Compound & Symmetry & Case & measured & Method & Result \\
\hline
In$_2$Ga$_3$As$_5$ & R3m, rhombohedral & substitutional bismuth impurity at the arsenic site (site 3 of 5), with 6.67% bismuth & - & DFT-PBEsol & a 4.151 Å; cell parameter along the c axis 51.15 Å; ⟨d$_{NN}$⟩ (dopant site, 4-fold coordination) 2.749 Å; change in average atomic volume 2.203 % \\
HfC & - & (001) film, about 12 Å thick & - & DFT-PBEsol & a 3.264 Å; mean distance to the closest neighbouring atom 2.258 Å; distance between the outermost atomic planes 9.223 Å \\
KO$_3$Cl phase II & - & - & KO3Cl (P21/m): density 2320 kg/m³ (298 K) & DFT-r2SCAN & a 5.750 Å; mass per unit volume 2.558 g/cm3; mean distance to the closest neighbouring atom 1.769 Å; minimum nearest-neighbour distance 1.494 Å \\
C & R-3m, rhombohedral & substitutional gallium dopant, +0.5% biaxial strain in the (111) plane, 1/32 doping & - & DFT-PBEsol & a 2.528 Å; cell parameter along the c axis 6.298 Å; ⟨d$_{NN}$⟩ (dopant site, 4-fold coordination) 1.803 Å; change in average atomic volume 2.291 % \\
Bi3SbSeTe5 & P1 & Hg substituting for Sb, 1 in 4 & - & r2SCAN+rVV10 & a 4.320 Å; b-axis length 7.489 Å; cell parameter along the c axis 10.63 Å; ⟨d$_{NN}$⟩ (dopant site, 6-fold coordination) 3.328 Å; change in average atomic volume -0.277 % \\
CoCuSi$_2$ & Pmc2$_1$, orthorhombic & substitutional palladium impurity at the cobalt site, site fraction 1/8 & - & DFT-PBEsol & a 3.389 Å; b-axis length 5.640 Å; cell parameter along the c axis 5.179 Å; ⟨d$_{NN}$⟩ (dopant site, 6-fold coordination) 2.431 Å; change in average atomic volume 1.831 % \\
TaSSe & P3m1 & - & - & PBE+D3(BJ) & a 3.361 Å; cell parameter along the c axis 24.32 Å \\
CdZnS$_2$ & P3m1, trigonal & - & - & DFT-PBEsol & a 3.932 Å; cell parameter along the c axis 6.519 Å; mass per unit volume 4.602 g/cm3; mean distance to the closest neighbouring atom 2.371 Å; minimum nearest-neighbour distance 2.315 Å \\
beta-Co & - & substitutional iridium dopant, site fraction 1/27 & - & DFT-PBEsol & a 3.484 Å; ⟨d$_{NN}$⟩ (dopant site, 12-fold coordination) 2.499 Å; change in average atomic volume 1.868 % \\
Hf2Mo2Se5Te3 & P3m1 & I substituting for Se (site 1 of 5), 6.67% I & - & rev-vdW-DF2 & a 3.549 Å; cell parameter along the c axis 26.94 Å; ⟨d$_{NN}$⟩ (dopant site, 3-fold coordination) 2.792 Å; change in average atomic volume 1.274 % \\
CaF$_2$ & I4/mmm, tetragonal & substitutional oxygen impurity at the fluorine site, 25% O doping, -2% biaxial strain in the (001) plane & - & DFT-PBEsol & a 3.760 Å; cell parameter along the c axis 5.669 Å; ⟨d$_{NN}$⟩ (dopant site, 4-fold coordination) 2.384 Å; change in average atomic volume 3.209 % \\
BaSnS$_2$ & P2$_1$/c, monoclinic & substitutional strontium impurity at the barium site, site fraction 1/8 & - & DFT-PBE & a 6.156 Å; b-axis length 12.43 Å; cell parameter along the c axis 6.284 Å; ⟨d$_{NN}$⟩ (dopant site, 6-fold coordination) 3.088 Å; change in average atomic volume -1.173 % \\
CSi3 & R3m & Sb substituting for C, 1 in 7 & - & DFT-PBEsol & a 3.502 Å; cell parameter along the c axis 17.65 Å; ⟨d$_{NN}$⟩ (dopant site, 4-fold coordination) 2.579 Å; change in average atomic volume 10.28 % \\
CdZnO2 & P3m1 & Al substituting for Zn (site 2 of 2), 1 in 8 & - & DFT-PBE & a 3.422 Å; cell parameter along the c axis 11.44 Å; ⟨d$_{NN}$⟩ (dopant site, 4-fold coordination) 1.843 Å; change in average atomic volume -0.468 % \\
SnMoS$_4$ & P-6m2, hexagonal & substitutional hafnium impurity at the tin site, -2% biaxial strain in the (0001) plane, 1/4 doping & - & PBE+D3(BJ) & a 3.300 Å; cell parameter along the c axis 12.04 Å; ⟨d$_{NN}$⟩ (dopant site, 6-fold coordination) 2.505 Å; change in average atomic volume 0.628 % \\
HgCdS$_2$ & Cm, monoclinic & - & - & DFT-PBE & a 15.57 Å; b-axis length 4.221 Å; cell parameter along the c axis 10.02 Å \\
Zr3PtS4Te4 & Pm & Br substituting for S (site 1 of 4), 1 in 8 & - & r2SCAN+D3(BJ) & a 6.504 Å; b-axis length 3.805 Å; cell parameter along the c axis 12.87 Å; ⟨d$_{NN}$⟩ (dopant site, 3-fold coordination) 2.992 Å; change in average atomic volume 1.472 % \\
LaSi$_2$NbO$_8$ & I-4m2, tetragonal & substitutional germanium impurity at the silicon site (site 1 of 2), site fraction 1/8 & - & DFT-PBEsol & a 6.898 Å; cell parameter along the c axis 6.010 Å; change in average atomic volume 1.034 % \\
lautite (CuAsS) & Pnma, orthorhombic & - & a = 11.356, b = 3.754, c = 5.453 Å (diffraction, on the paper's own axes) & DFT-r2SCAN & a 11.34 Å; b-axis length 3.771 Å; cell parameter along the c axis 5.410 Å \\
In$_4$TeS$_3$ & Pm, monoclinic & - & - & DFT-PBE & a 5.085 Å; b-axis length 4.125 Å; cell parameter along the c axis 10.93 Å; mass per unit volume 4.949 g/cm3; mean distance to the closest neighbouring atom 2.595 Å; mean nearest-neighbour (NN) distance of tellurium for a coordination number of 3 2.861 Å \\
AlCu & R-3m, rhombohedral & - & AlCu (η, C2/m): density 5.31 g/cm³ & DFT-PBE & a 2.786 Å; cell parameter along the c axis 12.39 Å; mass per unit volume 5.414 g/cm3; mean distance to the closest neighbouring atom 2.618 Å; minimum nearest-neighbour distance 2.618 Å \\
rocksalt InN & - & - & InN (wurtzite, P63mc): density 6.78 g/cm³ & DFT-PBE & a 4.708 Å; mass per unit volume 8.199 g/cm3; mean distance to the closest neighbouring atom 2.354 Å; mean nearest-neighbour (NN) distance of indium for a coordination number of 6 2.354 Å \\
BaMg$_4$Si$_3$ & P4/mmm, tetragonal & - & a = 4.612 Å & DFT-PBE & a 4.626 Å; cell parameter along the c axis 8.605 Å \\
TiGeSi$_2$N$_4$O$_2$ & P1, triclinic & substitutional chlorine impurity at the oxygen site (next to 2 Si), with 25% chlorine & - & DFT-PBE & a 5.146 Å; b-axis length 5.692 Å; cell parameter along the c axis 5.707 Å; ⟨d$_{NN}$⟩ (dopant site, 2-fold coordination) 2.321 Å; change in average atomic volume 7.409 % \\
WMo$_3$S$_3$Se$_5$ & P3m1, trigonal & substitutional chlorine impurity at the sulfur site (site 3 of 3), site fraction 1/9 & - & r2SCAN+D3(BJ) & a 3.258 Å; cell parameter along the c axis 25.50 Å; ⟨d$_{NN}$⟩ (dopant site, 3-fold coordination) 2.540 Å; change in average atomic volume 0.342 % \\
Pt2Ge & P31m & - & - & DFT-PBEsol & a 6.760 Å; cell parameter along the c axis 3.460 Å \\
TiNb$_3$Co$_8$ & P-4m2, tetragonal & - & - & DFT-PBEsol & a 4.676 Å; cell parameter along the c axis 6.612 Å \\
AlN & R3m, rhombohedral & substitutional tin impurity at the aluminum site, +2.25% biaxial strain in the (111) plane, 1/16 doping & - & DFT-PBEsol & a 3.165 Å; cell parameter along the c axis 7.588 Å; ⟨d$_{NN}$⟩ (dopant site, 4-fold coordination) 2.073 Å; change in average atomic volume 0.894 % \\
CoCuO$_4$ & Cmmm, orthorhombic & substitutional zinc impurity at the copper site, site fraction 1/4 & - & DFT-PBEsol & a 6.073 Å; b-axis length 6.299 Å; cell parameter along the c axis 2.898 Å; ⟨d$_{NN}$⟩ (dopant site, 6-fold coordination) 1.970 Å; change in average atomic volume 2.000 % \\
delafossite CuInO$_2$ & R-3m, rhombohedral & substitutional lead impurity at the copper site, site fraction 1/7 & - & DFT-PBE & a 3.361 Å; cell parameter along the c axis 18.11 Å; ⟨d$_{NN}$⟩ (dopant site, 2-fold coordination) 2.343 Å; change in average atomic volume 3.405 % \\
Hf$_2$CN & P4/mmm, tetragonal & substitutional chlorine impurity at the nitrogen site, site fraction 1/8 & - & DFT-PBE & a 3.281 Å; cell parameter along the c axis 4.628 Å; ⟨d$_{NN}$⟩ (dopant site, 6-fold coordination) 2.524 Å; change in average atomic volume 3.030 % \\
GaAl$_2$Sb$_3$ & Cm, monoclinic & - & - & DFT-PBEsol & a 7.532 Å; b-axis length 13.05 Å; cell parameter along the c axis 7.533 Å \\